First-principles data

AlAs2Ga2Sb [P3m1], -3% uniaxial strain along [11-20] / PET-OMat-S+D3(BJ) (machine-learned potential) / volume 24.6 Å³/atom
BRh3Sc [Pm-3m] / SevenNet-l3i5 (machine-learned potential) / volume 14.1 Å³/atom; vs experiment: volume = 13.56 Å³/atom (diffraction)
Ni3PdSi4 [Pm], -3% biaxial strain in the (001) plane / PBEsol / volume 12.2 Å³/atom
Cd2S3SeZn2 [P3m1], +1% uniaxial strain along [0001] / PBEsol / volume 22.8 Å³/atom
rhombohedral Bi [R-3m], -1% biaxial strain in the (0001) plane / r2SCAN / volume 36.6 Å³/atom; vs experiment: unstrained Bi (R-3m): volume = 35.39 Å³/atom (diffraction)
BaSrCoNiO5 [Pmmm] / LDA / volume 12.1 Å³/atom
Al2Fe2O9Sb2 [Pbam] / PBE+U / volume 13.2 Å³/atom
Cu2GaInO4 [P-3m1] / PBEsol / volume 12.3 Å³/atom
AsAu2BiO8 [C2], +1% uniaxial strain along [100] / PBE / volume 17.2 Å³/atom
Mg4SSeTe2 [P-42m], -1% biaxial strain in the (001) plane / PBEsol / volume 28.4 Å³/atom
AlInPSb [Pmm2] / MACE-MPA-0 (machine-learned potential) / volume 27.6 Å³/atom
alpha-tantalum / AM05 / volume 17.6 Å³/atom; vs experiment: volume = 18.01 Å³/atom (diffraction)